CsNiI3 (P63/mmc): theory against experiment

### Lattice constant a
| source | value | notes |
|---|---|---|
| r2SCAN | 8.123 Å | calculated |
| expt. | 7.947 Å | 100 K, diffraction |

### Curie-Weiss temperature
| source | value | notes |
|---|---|---|
| r²SCAN+U+rVV10 | -63 K | calculated |
| expt. | -250 K | Curie-Weiss fit above 190 K, magnetic susceptibility |

### Band gap
| source | value | notes |
|---|---|---|
| PBE | 0.72 eV | calculated |
| r²SCAN+U+rVV10 | 1.80 eV | calculated |
| r²SCAN+rVV10 | 1.50 eV | calculated |
| r²SCANh | 2.39 eV | calculated |
| HSE06 | 2.60 eV | calculated |
| PBEsol | 0.53 eV | calculated |
| r2SCAN | 1.46 eV | calculated |
| LDA | 0.41 eV | calculated |
| expt. | 1.47 eV | optical gap, powder, diffuse reflectance |

### Lattice constant c
| source | value | notes |
|---|---|---|
| r2SCAN | 6.756 Å | calculated |
| expt. | 6.657 Å | 100 K, diffraction |

### Volume
| source | value | notes |
|---|---|---|
| r2SCAN | 38.61 Å³/atom | calculated |
| r²SCAN+U+rVV10 | 37.01 Å³/atom | calculated |
| MACE-MPA-0 (machine-learned potential) | 40.06 Å³/atom | calculated |
| r²SCAN+rVV10 | 36.58 Å³/atom | calculated |
| PBE | 39.46 Å³/atom | calculated |
| PBEsol | 33.72 Å³/atom | calculated |
| expt. | 36.41 Å³/atom | 100 K, diffraction |